{"compound": "Bi1 F6 Rh1", "space_group": "R-3, no. 148", "system": "Sb(Bi) defect, 1 in 4", "method": "DFT-HSE06", "calculated widest gap near the Fermi level [eV]": 3.428, "calculated gap between filled and empty levels [eV]": 3.428}
{"compound": "Sb4 Te3", "space_group": "R-3m, no. 166", "method": "r²SCAN+rVV10", "lattice constant a [Å]": 4.301, "lattice constant c [Å]": 84.54, "observed": "a = 4.275, c = 83.564 Å (293 K, diffraction)"}
{"compound": "Al2 As1 Ga2 Sb3", "space_group": "P-4m2, no. 115", "system": "Zn(Ga) defect, 1 in 8", "method": "r²SCAN+D3(BJ)+SOC", "calculated widest gap near the Fermi level [eV]": 0.571, "calculated gap between filled and empty levels [eV]": 0.000}
{"compound": "Ge3 Hf1 N8 Si2", "space_group": "R3m, no. 160", "system": "V(Si) (q = 0) defect (6-fold site), 28-atom cell", "method": "DFT-PBEsol", "remark": "doubtful: the moment doesn't fit the electron count, so bands are partly filled on this k-mesh", "net spin moment of the cell [μB]": 1.809, "largest spin moment on one atom [μB]": 0.349}
{"compound": "NaBiF6", "space_group": "R-3", "system": "neutral F interstitial, 32-atom cell, from the pure elements", "method": "r²SCAN+D3(BJ)-ATM", "remark": "doubtful: it includes the strain energy of another functional's geometry", "formation energy [eV]": 0.8}
{"compound": "Ge1 Mg4 O8 Sn1", "space_group": "Cm, no. 8", "method": "MACE-MPA-0 (machine-learned potential)", "remark": "doubtful: the cell and its end members may not have kept one structure", "energy of mixing from Mg2GeO4 and Mg2SnO4 in the Cmc21 structure [meV/atom]": 8.312}
{"compound": "ThC", "system": "(001) film, about 8 Å thick, with Nb for the outermost Th", "method": "v2-sregTM", "density of states within about 0.2 eV of the Fermi level [states/eV per atom]": 0.544}
{"compound": "perovskite KNiF3", "space_group": "Pm-3m", "method": "DFT-PBEsol", "largest spin moment on one atom [μB]": 1.478, "observed": "ordered moment = 2.2 μB (perovskite, for Ni)"}
{"compound": "Sc2Pd3Sn2", "space_group": "R3m", "method": "DFT-HSE06", "density of states within about 0.4 eV of the Fermi level [states/eV per atom]": 0.476}
{"compound": "HfMo2O8", "system": "neutral Mo vacancy in a sheet, 33-atom cell", "method": "DFT-HSE06", "calculated gap between filled and empty levels [eV]": 2.150}
{"compound": "Y8O5N", "space_group": "C222", "method": "MACE-MPA-0 (machine-learned potential)", "formation energy [eV/atom]": -2.4}
{"compound": "Nb2RuSi2", "space_group": "P4/mbm", "method": "r²SCAN+rVV10", "formation energy [eV/atom]": -0.7}
{"compound": "Na4 Np1 O5", "space_group": "I4/m, no. 87", "method": "DFT-r2SCAN", "largest spin moment on one atom [μB]": 0.977}
{"compound": "AgTaO3", "space_group": "P4/mbm", "system": "(101) surface, 9.6 Å film", "method": "DFT-r2SCAN", "electron affinity [eV]": 4.1}
{"compound": "(001) Al4 Cu1 Pt1 surface", "space_group": "C2/m, no. 12", "system": "21.1 Å film", "method": "r²SCAN+SOC", "remark": "doubtful: it includes the strain energy of another functional's geometry", "surface energy [J/m2]": 1.9}
{"compound": "(100) Pd2 Sb1 Sr1 surface", "space_group": "Pnma, no. 62", "system": "11.6 Å film", "method": "DFT (LDA)", "calculated band gap [eV]": 0.0}
{"compound": "Ge1 Pt2 Y1", "space_group": "P63/mmc, no. 194", "system": "Ge(Y) (q = 0) defect, 32-atom cell, from the pure elements", "method": "DFT-PBEsol", "formation energy [eV]": 3.1}
{"compound": "ZrTi3Ge2", "space_group": "I4mm", "system": "neutral Zr vacancy, 30-atom cell, from the pure elements", "method": "r²SCAN+SOC", "remark": "doubtful: it includes the strain energy of another functional's geometry", "formation energy [eV]": 4.1}
{"compound": "Ca2 Cd1 Cu1 O4", "space_group": "Cmmm, no. 65", "method": "DFT-PBEsol", "volume [Å³/atom]": 13}
{"compound": "BaAg2GeS4", "space_group": "I222", "method": "HISS", "calculated smallest direct gap [eV]": 2.351}
{"compound": "InGaPSb", "space_group": "P3m1", "system": "(11-20) surface, 8.4 Å film", "method": "r²SCAN+rVV10", "remark": "doubtful: it includes the strain energy of another functional's geometry", "surface energy [J/m2]": 0.3}
{"compound": "Cu1 Ni1 Pt7", "space_group": "Imm2, no. 44", "method": "DFT-PBEsol", "density of states within about 0.4 eV of the Fermi level [states/eV per atom]": 1.476, "energy of mixing from Ni8Cu and Pt8Cu in the I4/mmm structure [meV/atom]": -2.571}
{"compound": "post-perovskite MgGeO3", "space_group": "Cmcm", "system": "Sr substituting for Mg, 1 in 6", "method": "HISS", "calculated widest gap near the Fermi level [eV]": 5.616, "calculated gap between filled and empty levels [eV]": 5.616, "observed": "undoped MgGeO3 (Pbca): optical gap = 5.68 eV (polycrystal, 295 K, diffuse reflectance)"}
{"compound": "Al2 Pt3 Sc1", "space_group": "P63/mmc, no. 194", "system": "V(Sc) (q = 0) defect, 48-atom cell, from the pure elements", "method": "MACE-MPA-0 (machine-learned potential)", "formation energy [eV]": 3.6}
{"compound": "Ca1 Ni2 O8 P2", "space_group": "R-3, no. 148", "system": "Ba(Ca) defect, 1 in 4", "method": "DFT-PBEsol", "substitution energy [eV]": -0.8}
{"compound": "(11-20) Mn1 Se1 surface", "space_group": "P63/mmc, no. 194", "system": "3.8 Å film", "method": "PBEsol+SOC", "remark": "not the ground state", "calculated band gap [eV]": 0.0, "observed": "bulk Mn1 Se1 (NaCl type, Fm-3m): band gap = 2.5 eV"}
{"compound": "2Ha-TaSe2", "system": "Zr(Ta) defect, 7.14% Zr", "method": "r²SCAN+D3(BJ)", "lattice constant a [Å]": 3.464, "lattice constant c [Å]": 12.99, "mean distance from the doped site to its 6 nearest neighbours [Å]": 2.667, "change in volume per atom [%]": 1.086}
{"compound": "Ni5As", "space_group": "C2/m", "system": "(110) surface, 12.2 Å film", "method": "r²SCAN+rVV10", "surface energy [J/m2]": 2.0}
{"compound": "Al3 Mn4 Ta1", "space_group": "P4/mmm, no. 123", "method": "DFT-PBEsol", "density of states within about 0.4 eV of the Fermi level [states/eV per atom]": 0.858, "spin polarisation near the Fermi level [%]": -64.85, "largest spin moment on one atom [μB]": 1.969}
{"compound": "PbGeI4", "space_group": "C2/m", "system": "sheet, 2 layers", "method": "DFT-HSE06", "calculated smallest direct gap [eV]": 3.019}
{"compound": "Fe3Pd4Ni", "space_group": "C2/m", "method": "DFT-r2SCAN", "density of states within about 0.4 eV of the Fermi level [states/eV per atom]": 0.647, "spin polarisation near the Fermi level [%]": -61.42, "largest spin moment on one atom [μB]": 3.478}
{"compound": "In3AlAs4", "space_group": "R-3m", "method": "BEEF-vdW", "density of states within about 0.4 eV of the Fermi level [states/eV per atom]": 0.479}